PBEsol+DMFT gives cubic vanadium carbide a largest persistent d-electron local moment in the paramagnet of 0.126 μ_B, a largest instantaneous d-electron local moment of 1.723 μ_B and an effective mass enhancement of 1.181. MS1 predicts that MgSi2 in No. 166 has a cell volume per atom of 19 Å3/atom. LDA predicts that TaZrN in No. 129 has an average DOS within approximately ±0.2 eV of the Fermi level of 0.705 states/eV per atom. PBEsol predicts that Al4PAs2Sb in I-42m (+3% uniaxial strain along [100]) has an energy relative to the unstrained structure of 4.682 meV atom⁻¹ and a uniaxial stress σ (positive in tension) of 2.204 GPa. r2SCAN predicts that FrK2I2Br in Cm (on the lattice of FrRb2I2Br) (remark: without LO-TO splitting) has a top zone-centre optical mode of 120 cm^-1. DSH predicts that Li2SnGeSe2S2 in No. 8 has a calculated E_gap of 2.7 eV. HSE06 predicts that Ga4Si in No. 87 has an average DOS within approximately ±0.2 eV of the Fermi level of 0.365 states/eV per atom. HSE06 gives CaFe2O3 in Immm a net spin moment of 1.3 μB/atom. HSE06+D3(BJ) gives HfTaSe2Te2 in No. 10 an average DOS within approximately ±0.2 eV of the Fermi level of 0.339 states/eV per atom. mTASK predicts that La3Ge in Pm-3m (remark: doubtful) has an average v_F of 4.429 10⁵ m/s. optB86b-vdW predicts that In3B4P4As3 in No. 160 (remark: doubtful: it includes the strain energy of another functional's geometry) has a ΔE_f of 0.1 eV atom⁻¹. HISS+SOC gives OsSb4 in No. 20 a calculated minimum direct energy gap of 1.232 eV. DSH predicts that Ga4As3P in No. 215 has a calculated E_gap of 1.9 eV. Experiment gives Ga4As3P (alloy, F-43m) a band gap of 1.72 eV (film, photoluminescence). MACE-MPA-0 (machine-learned potential) gives ZrCo4Sn in No. 216 a ΔE_f of -0.2 eV atom⁻¹. PBEsol predicts that B3 beryllium telluride has a cell volume per atom of 22 Å3/atom. LDA predicts that SiAsH in R3m has a cell volume per atom of 18 Å3/atom.